TiRhCu4 (F-43m, no. 216) was studied in r2SCAN meta-GGA, where its longitudinal speed of sound in a polycrystal equals 5.502 km/s, its transverse speed of sound in a polycrystal equals 2.689 km/s and its elastic Debye temperature equals 387.5 K.

Within DFT (PBEsol), Cr4CoNiB4 (Pmmn) (2 + 2 superlattice) is found to have a density of states within about 0.4 eV of the Fermi level of 0.690 states/eV per atom.

Within r2SCAN meta-GGA, NbW2Al (P4/mmm, no. 123) is found to have a theoretical band gap of 0.00 eV.

Measurements on IrGe (Pnma) find a formation enthalpy of -66.21 kJ/mol (direct synthesis calorimetry). IrGe (P63/mmc) was studied in r2SCAN meta-GGA, where its formation energy equals -0.30 eV per atom.

CsScO2 (R-3m, no. 166) was studied in SevenNet-0 (machine-learned potential), where its bulk modulus equals 100 GPa.

Within DFT-LDA, ZrTiTe2 (P-6m2, no. 187) (1 + 1 superlattice) is found to have a volume of 21.8 Å³ per atom.

Within DFT (PBEsol), ZrHfCrSe (Pmma, no. 51) (2 + 2 superlattice) is found to have a volume of 17.7 Å³ per atom.

Within SCAN+rVV10, MgSiAsP (P-4) (2 + 2 superlattice) is found to have a formation energy of -0.45 eV per atom.

MnCoFe2 (P4/mmm, no. 123) (3 + 3 superlattice) was studied in DFT (PBEsol), where its volume equals 10.8 Å³ per atom.

Within r2SCAN meta-GGA, InBAl4P2Sb4 (Pmm2, no. 25) (2 + 2 superlattice) is found to have a density of states within about 0.4 eV of the Fermi level of 0.067 states/eV per atom.

Cu3Ag3Sn2 (P21/m, no. 11) (2 + 2 superlattice) was studied in r2SCAN meta-GGA, where its formation energy equals 0.07 eV per atom.

Within HSE06 hybrid DFT, Ni2Sn3 (P-3m1) is found to have a density of states within about 0.4 eV of the Fermi level of 0.411 states/eV per atom.